{"formula": "CaGeAsBr3", "sg": "P3m1", "xc": "r²SCAN+rVV10", "atomic volume [Å^3/atom]": 29.5}
{"formula": "CdPtSi", "sg": "Pnma", "xc": "r²SCAN", "net spin moment [μB per atom]": 0.00}
{"formula": "Pd3Te2", "sg": "R32", "xc": "r²SCAN+rVV10", "net spin moment [μB per atom]": 0.00}
{"formula": "Li2Ge2VB3O12", "sg": "I-4", "xc": "r²SCAN", "formation energy from the elements [eV per atom]": -2.32}
{"formula": "TlIO3", "sg": "R3m", "xc": "HSE06", "computed E_gap [eV]": 3.80}
{"formula": "Sb2SiO5", "sg": "P2_1/c", "xc": "PBEsol, of the electrons alone, at long wavelengths", "index of refraction (n)": 2.019, "linear birefringence": 0.288}
{"formula": "AuCuNa4As2", "sg": "Pmma", "xc": "r²SCAN+rVV10", "average electron effective mass [mₑ]": 0.18}
{"formula": "SrAg4Sb2", "sg": "R-3m", "xc": "r²SCAN", "D_calc [g/cm³]": 7.69, "Fermi-level density of states [per eV per atom]": 0.12}
{"formula": "chalcopyrite FeAgSe2", "case": "transition: Néel", "xc": "r²SCAN+rVV10 fit to orders", "T_N^MF (total-energy mapping) [K]": 1536, "Curie-Weiss temperature from energy mapping [K]": -2047}
{"formula": "Li2BaSi", "sg": "Pmmn", "xc": "r²SCAN", "atomic volume [Å^3/atom]": 24.8, "lab value": "volume = 25.00 Å³/atom (diffraction)"}
{"formula": "NbLi2O3", "sg": "C2/m", "xc": "r²SCAN", "atomic volume [Å^3/atom]": 9.5}
{"formula": "LaI3", "sg": "Cmcm", "xc": "r²SCAN+rVV10", "average electron effective mass [mₑ]": 1.44}
{"formula": "cubic BaCl2", "case": "temperature: 300", "xc": "Boltzmann equation in PET-MAD, on a structure that the potential relaxed and DFT didn't", "off-diagonal fraction κ_OD/κ_L at 300 K (phonon Boltzmann transport, MLFF) [%]": 4, "four-phonon scattering fraction for heat-carrying phonons at 300 K (BTE, MLIP) [%]": 12, "phonon mean free path at 50% cumulative lattice thermal conductivity at 300 K (BTE, machine-learning potential) [nm]": 19.5}
{"formula": "Sn4Co4Pa3Th", "sg": "P-4m2", "xc": "r²SCAN", "formation energy from the elements [eV per atom]": -0.39}
{"formula": "matlockite-type PbIF", "xc": "HSE06+D3", "ion-clamped dielectric constant": 5.56, "lowest optical phonon frequency at Γ [cm⁻¹]": 39, "maximum zone-center phonon frequency with LO-TO splitting [cm⁻¹]": 340, "smallest eigenvalue of the total (electronic + ionic) static dielectric tensor": 12.07}
{"formula": "wurtz-kesterite ZnCu2SiSe4", "xc": "r²SCAN+rVV10", "static dielectric constant ε_0": 9.9}